Computed values

Q: What does DFT-PBEsol give for In$_{2}$NSb [P4/mmm]?
A: The mean atomic volume is 21 A^3/atom.

Task: estimate the DFT-PBEsol result for rutile (TiO$_{2}$) (under 7.5 GPa).
Answer: mean atomic volume 10 A^3/atom
When TiO2 (P42/mnm) at ambient pressure is measured, the volume is 10.41 Å³/atom (diffraction).

Task: estimate the PBEsol+D3 result for normal spinel MgGa$_{2}$O$_{4}$ (remark: doubtful: it includes the strain energy of another functional's geometry).
Answer: formation energy per atom -2.3 eV atom⁻¹

Q: What does DFT-PBE give for AgGaSn$_{2}$O$_{6}$ [R3]?
A: The mean atomic volume is 12 A^3/atom.

Q: What does DFT (LDA) give for KLiCu2Te2 [P-3m1]?
A: The calculated electronic band gap is 0.6 eV.

Task: estimate the GLLB-SC result for InP [R-3m].
Answer: calculated electronic band gap 1.1 eV
Experimentally, InP (phase not stated) has a band gap of 1.35 eV (p-type layer).

Q: What does SevenNet-l3i5 (machine-learned potential) give for AuLi$_{2}$AsSe$_{4}$ [P$\bar{4}$2m] (remark: without LO-TO splitting)?
A: The ω$_{max}$(Γ) is 316 cm-1.

Task: estimate the DFT-r2SCAN result for HfTi$_{2}$VO$_{8}$ [Pmmm] (remark: doubtful: so small a gap may close between the k-points).
Answer: calculated electronic band gap 0.1 eV

Q: What does PBE+D3(BJ) give for ReTi$_3$S$_8$ [No. 187]?
A: The formation energy per atom is -1.1 eV atom⁻¹.

Q: What does optB88-vdW give for InS [R3m]?
A: The bulk modulus K is 30 GPa.

Task: estimate the PBE+D3(BJ)+SOC result for CdSnO2 [P4mm].
Answer: calculated electronic band gap 0.6 eV

Task: estimate the DFT-PBE result for a sheet of ScAsSe2Te (remark: doubtful).
Answer: CBM depth below vacuum 4.2 eV